First-principles data

PBE0@PBE run on zinc-blende GaN [F-43m], (110) surface, 9.6 Å film finished: calculated direct band gap = 3.514 eV [expt.: bulk GaN (F-43m): band gap = 3.28 eV]
PBE run on trigonal ordered Cd0.5Zn0.5Te(11-20) surface [P3m1], slab thickness = 6.7 Å finished: calculated direct band gap = 1.873 eV
HSE06@PBE run on MgHf2O5 [Cmcm], (010) surface, 10.4 Å film finished: calculated direct band gap = 5.199 eV
HSE06 run on NaCl-type sodium iodide finished: calculated direct band gap = 4.710 eV [expt.: band gap = 5.89 eV]
HSE06 run on hexagonal boron nitride [P-6m2], two-dimensional structure, 1-layer slab finished: calculated direct band gap = 6.075 eV [expt.: BN (hexagonal (layered), P63/mmc): smallest direct gap = 6.42 eV (film, 300 K, photocurrent excitation spectroscopy)]
HSE06@PBE run on ordered Cd0.5Zn0.5O, (11-20) surface slab, slab thickness of about 8 Å, indexed in the ordered cell, Cd atoms nearest the surface replaced with Mg finished: calculated direct band gap = 2.662 eV
HSEsol run on silicon(111) surface, slab thickness 9.5 Å, H-passivated finished: calculated direct band gap = 2.485 eV [expt.: bulk Si (diamond, Fd-3m): smallest direct gap = 3.4 eV (approximate)]
PBEsol run on AlBN2, (11-20) surface slab, roughly 8 Å in thickness, a {110} face of the cubic parent, outermost aluminum substituted with antimony finished: calculated direct band gap = 2.501 eV
revPBE run on rhombohedral Ga2AsBi(11-20) surface [R3m], slab thickness = 10.5 Å finished: calculated direct band gap = 0.496 eV
LDA run on orthorhombic ordered Ga0.2Al0.8P [Imm2] finished: calculated direct band gap = 1.530 eV
LDA run on gamma-InSe [R3m], sheet, 2 layers finished: calculated direct band gap = 0.925 eV [expt.: bulk InSe (rhombohedral, R3m): smallest direct gap = 1.35 eV]
PBE run on orthorhombic ordered Si0.5Ge0.5(010) surface [Pmm2], slab thickness 13.9 Å, H-passivated finished: calculated direct band gap = 0.981 eV
PBEsol run on orthorhombic Na2CdCl4(010) surface [Pbam], slab thickness = 11.8 Å finished: calculated direct band gap = 3.943 eV
HSE06@PBE run on cinnabar-type mercury selenide(10-10) surface, slab thickness = 6.2 Å finished: calculated direct band gap = 1.710 eV [expt.: bulk HgSe (F-43m): band gap = 0.0 eV (zero-gap material)]
PBEsol run on monoclinic ordered Ga0.75Al0.25N(010) surface [Cm], slab thickness = 4.7 Å finished: calculated direct band gap = 1.471 eV [expt.: Ga0.75Al0.25N (alloy, P63mc): band gap = 3.95 eV (film, 106 nm, 300 K, spectroscopic ellipsometry)]
LAK run on rhombohedral SnBiSbTe4 [R3m] finished: calculated direct band gap = 0.422 eV
PBE+D3 run on monoclinic ordered Mg0.5Zn0.5Cl2 [P2/m], two-dimensional structure, 1-layer slab finished: calculated direct band gap = 4.644 eV
r2SCAN run on hexagonal ordered Sn0.5Ge0.5(10-10) surface [P63mc], slab thickness 3.7 Å, H-passivated finished: calculated direct band gap = 1.574 eV
LDA run on monoclinic SnZrF6 [P2/c], two-dimensional structure, 2 layers thick finished: calculated direct band gap = 4.017 eV
HSE06 run on β-silicon nitride [P63/m] finished: calculated direct band gap = 5.966 eV [expt.: Si3N4 (cubic spinel, Fd-3m): band gap = 4.8 eV (powder, soft X-ray absorption and emission spectroscopy)]
HSE06@PBE run on orthorhombic InGaAlAs3(100) surface [Imm2], slab thickness = 4.1 Å finished: calculated direct band gap = 2.139 eV
HSE06 run on rhombohedral ordered InSe0.5S0.5 [R3m], two-dimensional structure, 1-layer slab finished: calculated direct band gap = 2.638 eV
HSE06@PBE run on trigonal PbSi5C6(10-10) surface [P31m], slab thickness = 9.6 Å finished: calculated direct band gap = 2.755 eV
HSE06@PBE run on indium phosphide(110) surface, slab thickness = 10.5 Å finished: calculated direct band gap = 1.657 eV [expt.: bulk InP (zincblende, F-43m): band gap = 1.34 eV (300 K)]
PBE0@PBE run on tetragonal hafnium oxide(100) surface, slab thickness = 5.3 Å finished: calculated direct band gap = 4.826 eV [expt.: bulk HfO2 (monoclinic, P21/c): smallest direct gap = 5.61 eV (powder, 300 K, diffuse reflectance)]
r2SCAN run on orthorhombic hafnium silicate [Cmmm] finished: calculated direct band gap = 2.423 eV
HSE06 run on tetragonal SrTiO3 [I4/mcm] finished: calculated direct band gap = 3.357 eV [expt.: band gap = 3.26 eV (perovskite, single crystal, 3 K, optical absorption)]
HSE06@PBE run on trigonal HfSiC2 [P3m1] finished: calculated direct band gap = 1.668 eV
PBE run on monoclinic ordered Hf0.5Zr0.5S2(010) surface [P21/m], slab thickness = 5.6 Å finished: calculated direct band gap = 0.762 eV
HSE06@PBE run on rhombohedral CdPbSTe(11-20) surface [R3m], slab thickness = 8.4 Å finished: calculated direct band gap = 2.239 eV
vdW-DF-C09 run on ZnSiAsBi [R3m], (11-20) surface, 8.3 Å film finished: calculated direct band gap = 0.581 eV
PBE+rVV10L run on wurtzite silicon carbide(10-10) surface, slab thickness 5.4 Å, H-passivated finished: calculated direct band gap = 3.445 eV [expt.: bulk SiC (cubic, F-43m): smallest direct gap = 6.0 eV (300 K)]